HfZrS4 in C2/m by rev-vdW-DF2 => lattice constant a 13.23 Å, lattice constant b 3.633 Å, lattice constant c 6.293 Å, density 4.970 g/cm³, mean distance to the nearest neighbour 2.546 Å, β of the conventional cell 118.4 °
Ba3SnTi2O9 in P4/mmm, tetragonal, pressurized to 4 GPa by PBE => mean electron mass 0.66 m_e
fluorite-type PtSn2 in Fm-3m by CHGNet 0.3.0 (machine-learned potential) => volume 23.1 Å³/atom; vs experiment: volume = 22.19 Å³/atom (diffraction)
ordered Cs0.5Na0.5PbI3 in P4/mmm, tetragonal by PET-OMat-S+D3(BJ) (machine-learned potential) => energy of formation -1.09 eV/atom
Rb3CdNi2F9 in P4/mmm, tetragonal by PBE+U => lattice constant a 4.284 Å, lattice constant c 12.73 Å
zincblende ZnS in F-43m, cubic by PBE => mean electronic relative permittivity 5.922, long-wavelength refractive index (mean over directions) 2.434, birefringence (extraordinary less ordinary index) 0.000; vs experiment: electronic permittivity = 5.13 (cubic), refractive index = 2.37 (at 589 nm); ZnS (wurtzite, P63mc): size of the birefringence = 0.004 (single crystal, at 1400 nm)
TiSTe in P63mc by PBE+D3(BJ) (remark: doubtful) => density of states within about 0.2 eV of the Fermi level 0.497 states/eV per atom
BaPdZnAs2 in C2/m, +2.4% biaxial strain in the (001) plane by PBE => lattice constant a 13.33 Å, lattice constant b 4.398 Å, lattice constant c 8.552 Å, density 6.493 g/cm³, mean distance to the nearest neighbour 2.739 Å, shortest distance from As to its first shell of neighbours 2.530 Å
Dy2Hf2O7 pyrochlore, +0.5% uniaxial deformation along [110] by PET-OMat-S (machine-learned potential) => energy relative to the unstrained cell 0.261 meV/atom, uniaxial stress, positive in tension 1.242 GPa
GaAlN2 in Pna21 by PW91 (remark: doubtful: it includes the strain energy of another functional's geometry) => energy relative to the P2/m structure -339.0 meV/atom
rhombohedral graphite (C) in R-3m, started as R-3m (form 1) by rev-vdW-DF2 => density 2.292 g/cm³, mean distance to the nearest neighbour 1.423 Å, lattice constant a 2.465 Å, lattice constant c 9.922 Å, shortest distance from C to another atom 1.423 Å; vs experiment: a = 2.461, c = 10.064 Å (β graphite); C (hexagonal diamond (lonsdaleite, 2H), P63/mmc): density = 3.52 g/cm³ (theoretical density from lattice constants)
AgTlTe in Pnma, -0.8% biaxial strain in the (001) plane by PBE (remark: doubtful) => mean electron mass 0.19 m_e
Hf2Ti2NbN5 in Cm, monoclinic, uniaxially strained by +2% along [001], zero transverse strain by PBE => calculated band gap 0.00 eV
HfGeO4 in P-42_1m, tetragonal by PBEsol => volume 11.0 Å³/atom; vs experiment: HfGeO4 (I41/a): volume = 10.34 Å³/atom (diffraction)
MgMn6Sn6 in P6/mmm by RPBE => net moment 1.13 μB/atom
ZrAgZnC2 in I-4m2, tetragonal, (001)-plane biaxial strain: -2.4% by revPBE => density of states within about 0.2 eV of the Fermi level 0.446 states/eV per atom, energy relative to the unstrained cell 13.98 meV/atom, mean in-plane stress, positive in tension -4.769 GPa
Cd5S2SeTe2 in I-4m2, +1.2% uniaxial strain along [001] by PBE => calculated smallest direct gap 0.334 eV
ordered GaP0.375As0.625 in P2, monoclinic by PBEsol => mean electron mass 0.06 m_e
TiVSi4 in F222, orthorhombic, (100)-plane biaxial strain: -3.6% by revPBE => density of states within about 0.2 eV of the Fermi level 0.280 states/eV per atom
PtCu3 in Pm-3m, cubic by PBEsol => density of states within about 0.2 eV of the Fermi level 0.446 states/eV per atom, mean Fermi velocity 5.910 10⁵ m/s, shear modulus (Hill average) 64.16 GPa, Young's modulus (Hill average) 173.9 GPa, elastic constant C11 245.3 GPa, elastic constant C12 177.1 GPa
Na2CaNI in P4/mmm, -3% uniaxial strain along [100] by PBE0+D4 => calculated band gap 1.69 eV
zincblende InP in F-43m, cubic by PBEsol (remark: doubtful) => mean electronic relative permittivity 12.13, long-wavelength refractive index (mean over directions) 3.483; vs experiment: electronic permittivity = 9.61, refractive index = 3.45 (at the band-gap energy)
CsRbPdBr5Cl in Imm2, orthorhombic by LDA (remark: doubtful) => mean electron mass 0.53 m_e
ordered InP0.2As0.8 in I-4, tetragonal, (001)-plane biaxial strain: -1% by PBEsol => lowest optical phonon at the zone centre (negative if imaginary) 58.42 cm⁻¹